Simulation summary

crystal	space group	system	method	remark	result	experimental value
SmBi2O4Cl	P4/mmm, no. 123	-	LDA	-	magnetization M 0.62 Bohr magnetons per atom	-
VCl2	C2/m	+3% shear strain between [010] and [001]	r2SCAN+D3(BJ)	-	magnetization M 0.00 Bohr magnetons per atom	-
RbZnSb	P63/mmc, no. 194	-	PET-MAD-S 1.6 (machine-learned potential)	-	bulk modulus B 27 GPa	-
HgMg3Te3Se	Pm, no. 6	-	LDA	-	bulk modulus B 42 GPa	-
GaAlN2	P4/mmm, no. 123	-1.5% uniaxial strain along [100]	PBEsol	-	directionally averaged long-wavelength refractive index 2.536	-
Sc4Zn3CdSn4	Imm2	-	PBEsol	without LO-TO splitting	highest phonon wavenumber at q = 0 (without LO–TO splitting) 225 1/cm	-
Ag2Ga2GeO6	C2/m, no. 12	at 9 GPa	HSE06	-	lattice parameter a 4.983 angstrom; unit cell dimension b 8.642 angstrom; lattice parameter c 5.907 angstrom; calculated density 6.840 g cm⁻³; average nearest-neighbor distance 1.940 angstrom	-
epsilon-tantalum(III) nitride	P-62m, no. 189	-1.6% biaxial strain in the (0001) plane	r2SCAN+D3(BJ)+SOC	-	D(E) averaged from about 0.2 eV below to about 0.2 eV above E_F 0.084 states/eV per atom; ΔE vs. the undeformed cell 13.40 meV/atom; mean biaxial stress (tension positive) -12.14 GPa	-
HgZnTe2	Pmc21, no. 26	-	PET-OMat-S (machine-learned potential)	-	E_f -0.31 eV atom⁻¹	-
FrBiF6	R-3, no. 148	-	r2SCAN	doubtful: two programs disagree under PBEsol	lattice parameter a 8.080 angstrom	-
SrGa2Bi	P4/mmm	on the lattice of SrSn2Bi	LAK	doubtful	⟨v_F⟩ 6.156 10⁵ m/s	-
Nb2GaC	R-3m	-	PBEsol	-	volume per atom 14.3 A^3/atom	-
K2YO6I	Fm-3m, no. 225	-	HSE06	-	calculated minimum direct band gap 4.435 eV	-
antiperovskite Sc3BIn	-	-	rSCAN	-	D(E) averaged from about 0.4 eV below to about 0.4 eV above E_F 0.919 states/eV per atom	-
SnSi7	Pmm2	-	M11	-	calculated minimum direct band gap 5.143 eV	-
Hf3ZrRh2	P4mm, no. 99	-	PBEsol	-	volume per atom 18.3 A^3/atom	-
Sb2SO6	C2/c, no. 15	-2.25% biaxial strain in the (010) plane	r2SCAN	-	ΔE vs. the undeformed cell 2.487 meV/atom; mean biaxial stress (tension positive) -1.285 GPa	-
Sn3GeS4	Pm	-	SOGGA	-	m_h* (harmonic average over directions) 0.401 m₀	-
Ta	Im-3m	+2% uniaxial strain along [001], other dimensions held	LAK	-	D(E) averaged from about 0.2 eV below to about 0.2 eV above E_F 1.292 states/eV per atom; ⟨v_F⟩ 5.665 10⁵ m/s; Drude plasma energy ħω_p averaged over directions 7.842 eV; in-plane Drude plasma frequency 7.922 eV; ω_p ∥ c 7.678 eV; direction-averaged resistivity scaling figure of merit (ρ_0λ) 4.986 10⁻¹⁶ Ω m²	unstrained Ta (Im-3m): plasma energy 7.2 eV (295 K, Drude fit), plasma energy 6.2 eV
Zr3S4Te2	P3m1, no. 156	-	HSE06+D3(BJ)	-	min. optical phonon freq. at Γ (imag. as negative) 27.31 1/cm	-
SnSi2Ge3N8	Pm	-	AM05	-	conduction-band effective mass 0.33 m₀	-
Ga3AlAs3Sb	Amm2	-	GFN1-xTB (tight binding)	-	min. optical phonon freq. at Γ (imag. as negative) 23.42 1/cm	-
MnGa2Al6	P-62m, no. 189	-	r2SCAN	-	min. optical phonon freq. at Γ (imag. as negative) 84.96 1/cm	-
MnFeTe2	P-4m2, no. 115	-	rVV10+SOC	-	D(E) averaged from about 0.2 eV below to about 0.2 eV above E_F 0.520 states/eV per atom; highest spin moment of any atom 2.228 Bohr magnetons; largest absolute orbital contribution to an atom's magnetic moment 0.074 Bohr magnetons	-